Simulation summary

mBJ run on YScAl2N4 (Cmmm) finished: electron effective mass m* = 0.37 m_0
PET-OMat-S (machine-learned potential) run on W2Nb (P-3m1) finished: ΔHf = 0.0 eV atom⁻¹
r2SCAN+rVV10 run on TiSSe (P63mc), sheet, 1 layer finished: valence band maximum below the vacuum level = 6.5 eV
r2SCAN run on Ta5ZrC6 (C2/m), (100) slab, thickness t = 9.6 Å finished: theoretical band-gap energy = 0.0 eV
PBEsol run on PbCaSr2O (P4/mmm) finished: bulk elastic modulus = 49 GPa
PBE+D4 run on ordered Al0.5Ga0.5P (P-4m2) finished: cell volume per atom = 20 A^3/atom
SevenNet-l3i5 (machine-learned potential) run on Se (Pbam) (remark: doubtful: it relaxed to a cell whose proportions differ from the given one's by over 8%) finished: cell volume per atom = 26 A^3/atom [measured: Se (P21/c): volume 29.25 Å³/atom (150 K, diffraction)]
HSEsol run on ThTe2I2 (C2/m), neutral Te vacancy (site 2 of 2), 30-atom cell finished: theoretical widest gap in the density of states around EF = 1.645 eV, theoretical energy of the lowest unoccupied state relative to the highest occupied state = 1.645 eV
PET-MAD-S 1.6 (machine-learned potential) run on TiHfN (Pmn2_1) finished: cell volume per atom = 14 A^3/atom
rev-vdW-DF2 run on NiTeSe (P3m1), iron dopant on a nickel site, sublattice concentration 1/9 finished: substitutional energy = 0.3 eV
PBE run on TlYBr4 (Cmmm), (010) slab, thickness t = 15.7 Å (remark: doubtful: it includes the strain energy of another functional's geometry) finished: surface formation energy = 0.0 J/m²
PBEsol run on MgZnO2 (R3m), (11-20) surface, 9.7 Å film finished: surface formation energy = 1.2 J/m²
PBE+D3 run on Ga2In3AlSe6, atomically thin sheet (remark: doubtful) finished: conduction band minimum below the vacuum level = 4.1 eV
MACE-MPA-0 (machine-learned potential) run on AgKSb2S4 (C2) (remark: doubtful: the cell and its end members may not have kept one structure) finished: alloy formation enthalpy from the C2/c parent compounds KSbS2 and AgSbS2 = 9.861 meV/atom
PET-OMAD-S (machine-learned potential) run on SnHgCdS4 (I-4), neutral cadmium antisite on the mercury site, pure-element reservoirs, 35-atom supercell finished: formation enthalpy = -0.9 eV
RPBE run on R8 Ge (R-3), (10-10) surface, 6.4 Å film, hydrogen-capped finished: valence band maximum below the vacuum level = 4.7 eV
PBEsol run on PbPt2O4 (P-1), silver dopant on a platinum site (site 3 of 4), sublattice concentration 1/8 finished: lattice parameter a = 5.588 Å, unit cell dimension b = 6.120 Å, unit cell dimension c = 6.634 Å, average distance from the dopant site to its 4 nearest neighbors = 2.082 Å, ΔV_atom/V_atom = 0.616 %
PBEsol run on ordered LiTa0.5Nb0.5O3 (R3) finished: lattice parameter a = 5.136 Å, unit cell dimension c = 13.80 Å, crystallographic density Dx = 6.064 g/cm3, nearest-neighbor distance averaged over all atoms = 1.928 Å, average bond length from Ta to its 6 closest atoms = 1.993 Å
MACE-MPA-0 (machine-learned potential) run on HfZrSiO6 (P2) finished: cell volume per atom = 21 A^3/atom
MACE-MPA-0+D3(BJ) (machine-learned potential) run on Hf2SSe3 (Pm), sheet, 1 layer finished: cleavage energy Ecl = 0.4 J/m²
LDA run on ZrTe2 (P-3m1), atomically thin sheet, number of layers: 2 finished: D(E) averaged from about 0.2 eV below to about 0.2 eV above EF = 0.324 states/eV per atom
LDA run on PbGeO3 (C2/m) (remark: doubtful: it includes the strain energy of another functional's geometry) finished: ΔHf = -1.6 eV atom⁻¹
MS2 run on ordered Ga0.5Al0.5N (P3m1), carbon dopant on a nitrogen site (site 5 of 8), 12.5% C doping (remark: doubtful) finished: net spin magnetisation per cell = 0.234 Bohr magnetons, maximum local spin moment = 0.074 Bohr magnetons
PBEsol run on Cs2O (Pnnm), (001) surface, 6.3 Å film finished: valence band maximum below the vacuum level = 1.7 eV